First-principles data

* Ni2MnIn (Fm-3m), (110) surface, 8.6 Å film: DFT-PBE mean distance to the nearest neighbour 2.533 Å, distance between the film's outermost nuclei 7.136 Å, shortest distance between two atoms 2.478 Å
* GaAlO3(10-11) surface (R-3), 8.1 Å film: HSE06@PBE electron affinity 4.02 eV
* MgSn2PbO4 (I4mm): PBE+D3(BJ) (remark: doubtful: the cell and its end members may not have kept one structure) energy of mixing from Sn3PbO4 and Mg3PbO4 in the I4mm structure 7.116 meV/atom
* ordered W0.5Mo0.5Se2 (P-6m2), neutral tungsten antisite on the molybdenum site (WMo), 24-atom cell: HSE06@PBE calculated widest gap near the Fermi level 1.263 eV, calculated gap between filled and empty levels 1.263 eV [lab value: W0.5Mo0.5Se2 (monolayer, P63/mmc): optical gap 1.65 eV (monolayer, 12 K, photoluminescence)]
* 2H-molybdenum diselenide (P63/mmc), under +3% of biaxial strain in the (0001) plane: HSE03 (remark: doubtful: the step to a band edge, which was taken from another method's bands, may not hold here) calculated widest gap near the Fermi level 0.950 eV, calculated gap between filled and empty levels 0.950 eV [lab value: unstrained MoSe2 (2H, P63/mmc): band gap 1.09 eV (bulk)]
* PdSe2 (Pa-3), Sb substituting for Se, 3.12% Sb: DFT-PBEsol lattice constant a 6.162 Å, mean distance from the doped site to its 4 nearest neighbours 2.635 Å, change in volume per atom 0.564 %
* Mg3VN3 (Cmcm): DFT-PBEsol lattice constant a 7.744 Å, lattice constant b 9.606 Å, lattice constant c 4.441 Å
* Ce2SiGe (Pmn21), (100) surface, 3.9 Å film: DFT (LDA) surface energy 1.27 J/m2
* ilmenite-type potassium metaantimonate, tin-for-antimony substitution (SnSb), 1 in 8: RPBE net spin moment of the cell 1 μB, largest spin moment on one atom 0.110 μB
* Si5C(100) surface (Imm2), 5.3 Å film: WC density of states within about 0.2 eV of the Fermi level 0.548 states/eV per atom
* Ta3Nb2Si4C (Imm2): optB88-vdW formation energy -0.09 eV/atom
* ordered Sn0.25Ge0.75 (P-4m2): DFT-PBE density of states within about 0.4 eV of the Fermi level 0.074 states/eV per atom